First-principles data

| crystal | symmetry | case | method | remark | result | experiment |
|---|---|---|---|---|---|---|
| ordered Ga0.75Al0.25P | Cm | +2% (010) biaxial strain | MS2 | - | computed minimum direct band gap 2.129 eV | - |
| InSb | - | - | DFT (LDA) | - | V/N 33.7 Å3/atom | volume 34.12 Å³/atom (diffraction) |
| MgZnO2 | Pmn21 | +0.5% biaxial strain in the (001) plane | HSE06@PBE | - | computed Eg 3.51 eV | MgZnO2 (alloy, P63mc): band gap 4.5 eV (film) |
| Cu2ZnHfSe4 | I-4 | [001] axis strained by +2%, remaining dimensions unchanged | DFT (PBEsol) | - | conduction-band effective mass 0.51 m0 | - |
| VPtS4 | P2/m | on the lattice of TaPtS4 | DFT (LDA) | - | magnetization M 0.17 μ_B/atom | - |
| Eu4SrBr10 | R-3m | - | PBE+U | - | magnetization M 1.87 μ_B/atom | - |
| Hf3Zr4Sn | Pmm2 | - | MACE-MPA-0 (machine-learned potential) | - | heat of formation -0.11 eV atom⁻¹ | - |
| Si4C3Ge | Pmm2 | at a pressure of 2 GPa | rev-vdW-DF2 | - | a-axis lattice constant 2.812 Å; b-axis length 3.016 Å; lattice parameter c 12.63 Å; density 3.426 g cm⁻³; mean nearest-neighbour (NN) spacing 1.961 Å; minimum first-shell distance around Si 1.823 Å | - |
| zinc-blende MgO | - | - | DFT (LDA) | - | V/N 11.8 Å3/atom | MgO (Fm-3m): volume 9.44 Å³/atom (diffraction) |
| La4Mn3FeSi4 | I-42m | - | MS2 | doubtful | magnetization M 0.47 μ_B/atom | - |
| ZrPCl | P3m1 | +0.8% (0001) biaxial strain | PET-OMat-S+D3(BJ) (machine-learned potential) | - | V/N 23.0 Å3/atom | - |
| ordered Al0.75In0.25 | I4/mmm | -2% (001) biaxial strain | DFT (LDA) | doubtful: the k-mesh, or the interpolation on it, may be too coarse; without LO-TO splitting | highest optical phonon frequency at Γ 241 cm⁻¹ | - |
| GeZrO3 | Pm-3m | - | DFT (PBEsol) | - | computed minimum direct band gap 1.806 eV | - |
| TaCoAl2 | P4/mmm | - | WC | doubtful | magnetization M 0.06 μ_B/atom | - |
| Pt3Pd4NiSi8 | Pm | uniaxial [100] strain of +1.5% | MACE-MPA-0 (machine-learned potential) | - | V/N 14.7 Å3/atom | - |
| α-Ta2C | P-3m1 | - | WC | - | D(E) averaged from about 0.2 eV below to about 0.2 eV above EF 0.235 states/eV per atom | - |